First-principles data

PBE+U gives the (111) face of cuprite (dicopper oxide) (9.8 Å film) (remark: doubtful: it includes the strain energy of another functional's geometry) an E_surf of 0.65 J m⁻².
PBE+D3 gives an Al atom occupying a Ge lattice site (Al_Ge) in rhombohedral ordered Ge₁.₅Si₁.₅N₄ (R3, #146) (1 in 6) (remark: doubtful: it includes the strain energy of another functional's geometry) a substitution energy E_sub of -1.59 eV.
When bulk InN (zincblende, F-43m) is measured, the band gap is 0.61 eV (direct). DFT (PBE) predicts that the (110) surface of InN (F-43m) (7.1 Å film) has a theoretical bandgap energy of 0.61 eV.
DFT (PBE) predicts that a (001) film of KO4Cl (about 7 Å thick) has an ionization energy of 7.44 eV.
DFT (PBE) predicts that Si substituting for P in Ta2AsP (Imm2) (under -1% of biaxial strain in the (001) plane ({001} on the underlying tetragonal axes), 20% Si) has a DOS within ~0.4 eV of E_F of 0.261 states/eV per atom.
DFT (PBE) predicts that a P atom occupying a S lattice site (P_S) (site 6 of 6) in trigonal Cd₂ZnS₃ (P3m1, #156) (5.56% P) has an a-axis length of 4.051 Å, a c-axis length of 20.20 Å, an average distance from the dopant site to its 4 nearest neighbors of 2.507 Å and a per-atom volume change ΔV/V_0 of -0.045 %.
DFT (PBE) predicts that a neutral In antisite on the Al site (In_Al) (site 1 of 2) in monoclinic ordered Sc₀.₂₅In₀.₂₅Al₀.₅N (P2/m, #10) (32-atom cell) has an average displacement of first-nearest-neighbor atoms away from the defect site of 0.126 Å and a max. displacement of host atoms of 0.130 Å.
PET-OMAD-S (machine-learned potential) gives hexagonal IrAl₃(112̄0) surface (P6₃/mmc, #194) (4.3 Å film) an E_surf of 1.45 J m⁻².
PBE0@PBE predicts that tetragonal GaAlWO₆(100) surface (P4̄2₁m, #113) (9.2 Å film) has an ionization energy of 9.24 eV.
DFT (PBEsol) predicts that Li4AlGa3O8 (C2) has an atomic volume of 11.2 Å^3/atom.
Experiment gives MgSiO3 (Pnma) a longitudinal speed of sound of 11.03 km/s (isotropic average of Brillouin elastic constants). Experiment gives MgSiO3 (bridgmanite (perovskite)) a shear modulus of 175 GPa (polycrystal, 298 K, Brillouin scattering). Experiment gives MgSiO3 (enstatite, Pbca) a Poisson's ratio of 0.22. Experiment gives MgSiO3 (perovskite, Pnma) a transverse speed of sound of 6.49 km/s (298 K, ultrasonic). Experiment gives MgSiO3 (phase not stated) a Young's modulus of 90 GPa (ceramic). DFT (PBE) predicts that monoclinic magnesium metasilicate (C2/m, #12) has a Voigt–Reuss–Hill shear modulus of 59.97 GPa, an E_Hill of 159.7 GPa, a Poisson's ratio ν_H in the Hill approximation of 0.332, a longitudinal acoustic velocity (polycrystalline average) of 8.206 km/s and a polycrystalline shear wave velocity of 4.117 km/s.
r2SCAN meta-GGA predicts that monoclinic HfZr₅N₆(100) surface (C2/m, #12) (13.8 Å film) (remark: doubtful: the k-mesh, or the interpolation on it, may be too coarse) has a DOS within ~0.2 eV of E_F of 0.353 states/eV per atom.
DFT (PBE) predicts that a neutral N vacancy defect (Vac_N) (next to 4 Sn) in cubic ordered Ge₀.₅Sn₂.₅N₄ (F4̄3m, #216) (28-atom cell) (remark: doubtful) has a total spin moment per cell of 0.462 Bohr magnetons and a largest atomic spin magnetic moment of 0.106 Bohr magnetons.
DFT (PBEsol) predicts that W3Ge2Si4 (C2/m) has a shortest nearest-neighbor distance of 2.581 Å.
When Ge3N4 (P63/m) is measured, a = 8.032 Å (powder diffraction). DFT (PBE) gives β-germanium(IV) nitride an a-axis length of 8.129 Å and a c-axis length of 3.114 Å.
Experimentally, Ni3S2 (R32) has a volume of 13.50 Å³/atom (diffraction). PET-OMat-S (machine-learned potential) gives rhombohedral nickel subsulphide (R32, #155) an atomic volume of 13.4 Å^3/atom.